Computed values

ordered In0.8Ga0.2As0.8Sb0.2 (R3m, rhombohedral) was studied in HSE06, where its volume equals 29 Å³/atom.
Within r²SCAN, Ni2CuIn (P4/mmm) is found to have a formation energy of -0.1 eV/atom.
Within PET-OMat-S (machine-learned potential), CaZnC2N4 (R-3m, rhombohedral) (2/2 superlattice) is found to have a volume of 13 Å³/atom.
Within HSE06, V4Pt (R-3m, rhombohedral) (remark: doubtful: it includes the strain energy of another functional's geometry) is found to have a formation energy of -0.4 eV/atom.
Within r²SCAN, VB (I41/amd) is found to have a volume of 9 Å³/atom. As measured, VB (Cmcm) has a volume of 9.16 Å³/atom (295 K, diffraction).
TaIrAl (I4mm, tetragonal) was studied in PBEsol, where its elastic constant C13 equals 173.7 GPa, its elastic constant C33 equals 282.7 GPa, its elastic constant C44 equals 152.7 GPa, its Drude plasma energy (mean over directions) equals 4.574 eV, its Drude plasma energy (in the basal plane) equals 4.226 eV and its Drude plasma energy (along c) equals 5.201 eV.
Within r²SCAN, InGa4AlAs6 (P3m1, trigonal) is found to have a density of 5.082 g/cm³, a mean distance to the nearest neighbour of 2.472 Å, a lattice constant a of 4.046 Å, a lattice constant c of 20.06 Å and a mean distance from the As site to its 4 nearest neighbours of 2.489 Å.
Within HSE06, Ta2VC3 (P-3m1, trigonal) is found to have an elastic constant C33 of 602.1 GPa, an elastic constant C44 of 263.7 GPa, a Poisson's ratio (Hill average) of 0.218, a longitudinal speed of sound in a polycrystal of 7.364 km/s, a transverse speed of sound in a polycrystal of 4.419 km/s and an elastic Debye temperature of 669.4 K.
Within LDA, Sb2S2Se (R-3m) (at 4.5 GPa) (remark: without LO-TO splitting) is found to have a highest zone-center phonon frequency of 295 cm-1.
Rb2Ag2ThS4 (C2/m, monoclinic) was studied in HSEsol, where its theoretical smallest direct gap equals 2.322 eV.
Within r²SCAN, MgCdZnSe2S (P1, triclinic) is found to have a theoretical band gap of 2.1 eV.
Within PBEsol, NaAg4I5 (I4/mmm, tetragonal) is found to have an elastic constant C33 of 66.08 GPa, an elastic constant C44 of 9.55 GPa, a Poisson's ratio (Hill average) of 0.352, a longitudinal speed of sound in a polycrystal of 2.910 km/s, a transverse speed of sound in a polycrystal of 1.390 km/s and an elastic Debye temperature of 153.8 K.
Within PET-OMAD-S (machine-learned potential), TaIr (I41/amd, tetragonal) is found to have a formation energy of -0.5 eV/atom.
K4PdPtS4 (Cm, monoclinic) was studied in r²SCAN, where its theoretical band gap equals 1.2 eV.
HfTiSn (I4mm, tetragonal) was studied in PBEsol, where its volume equals 20 Å³/atom.
BGaAlP3 (P3m1) was studied in LDA, where its theoretical band gap equals 0.9 eV.